According to MACE-MPA-0 (machine-learned potential), CsAgCl2 (P4/mmm) has a volume of 33.6 Å^3/atom. As measured, CsAgCl2 (Cmcm) has a volume of 29.84 Å³/atom (diffraction).
At the r2SCAN+D4 level, pyrite-type CuS2(001) (11.6 Å film) shows a WF of 5.35 eV.
At the r²SCAN level, zinc-blende Si0.5Ge0.5(110) (F-43m) (7.8 Å film, hydrogen-capped) shows an ionisation energy of 4.70 eV.
According to DFT-LDA, ordered Zr0.5Ti0.5C (P4/mmm) (remark: doubtful: it includes the strain energy of another functional's geometry) has a ΔHf of -0.81 eV atom⁻¹.